First-principles data

## ordered Zr₀.₅Ti₀.₅As in P6₃mc, manganese replacing titanium (Mn_{Ti}), 1 out of 8
r2SCAN+rVV10 results
remark: doubtful: it includes the strain energy of another functional's geometry
substitution energy: 1.52 eV

## hexagonal NiSe in P6₃/mmc
DFT-r2SCAN results
average volume per atom: 15.2 Å^3/atom
experiment: volume 15.51 Å³/atom (diffraction)

## WAlO4 in Cmmm, Br substituting for W, 1 in 4
HISS results
remark: doubtful: the cell isn't fully relaxed
electronic density of states near the Fermi level (within about 0.4 eV): 0.158 states/eV per atom

## Cu₆Pd₅Pt in Cmmm
DFT-r2SCAN results
average volume per atom: 13.3 Å^3/atom

## Pd₂AgY₃Si₂Ge in Amm2
PET-OMat-S (machine-learned potential) results
GH: 45.06 GPa
Young's modulus (Voigt–Reuss–Hill average): 116.7 GPa
ω_max(Γ) of the simulation cell: 290.3 cm^-1
mixing enthalpy with respect to P6̄2m Y₃Ag₃Si₂Ge and P6̄2m Y₃Pd₃Si₂Ge: 2.888 meV per atom
VRH Poisson's ratio: 0.295
longitudinal acoustic velocity (polycrystalline average): 4.789 km s⁻¹

## Ga₄Ir₂Fe in C2/m
DFT-HSE06 results
remark: doubtful
average volume per atom: 15.1 Å^3/atom

## AgAuCl4 in C2/c
rVV10 results
average volume per atom: 24.5 Å^3/atom
experiment: volume 24.88 Å³/atom (diffraction)

## Cu₂Y₂Mg in P4/mbm
DFT-HSE06 results
remark: doubtful: it includes the strain energy of another functional's geometry
formation energy per atom: -0.24 eV atom⁻¹

## AlCu₇ in R3̄m, (112̄0) surface plane, slab thickness = 3.9 Å
EAM (force field) results
surface energy σ: 1.71 J/m²

## Co5Ge in Cmmm, neutral Co vacancy (site 1 of 3), 36-atom cell, Co-rich
DFT-PBEsol results
defect formation enthalpy ΔHf: 0.87 eV

## Fe₅B₂Si in Fmmm, lead replacing iron (Pb_{Fe}) (4-fold site), 1 out of 20
PBEsol+DMFT results
largest long-lived d-shell local moment in the paramagnetic state: 1.131 Bohr magnetons
highest instantaneous on-site magnetic moment of the d electrons: 2.001 Bohr magnetons

## GdMg₃ in Fm3̄m, (110) surface plane, slab thickness = 5.1 Å
PBEsol+U results
remark: not the ground state
WF: 3.45 eV

## Zr₃Ge in P1, neutral zirconium-on-germanium antisite defect (Zr_{Ge}), 32-atom supercell, Zr-rich conditions
DFT-PBEsol results
defect formation enthalpy ΔHf: 0.83 eV

## Si2Te, sheet
DFT-HSE06 results
calculated widest band gap in the vicinity of the Fermi level: 0.301 eV
calculated occupied-unoccupied gap: 0.301 eV

## V2AgO6 in P-1, neutral O vacancy (site 3 of 3), 36-atom cell
DFT-PBEsol results
remark: doubtful: the moment doesn't fit the electron count, so bands are partly filled on this k-mesh
total spin moment ms of the cell: 0.549 Bohr magnetons
highest spin magnetic moment among all atomic sites: 0.311 Bohr magnetons

## Pd₂YSi in P6₃/mmc, neutral palladium interstitial (Pdᵢ), 32 atoms/cell
DFT-r2SCAN results
largest displacement magnitude among host-lattice atoms: 0.268 Å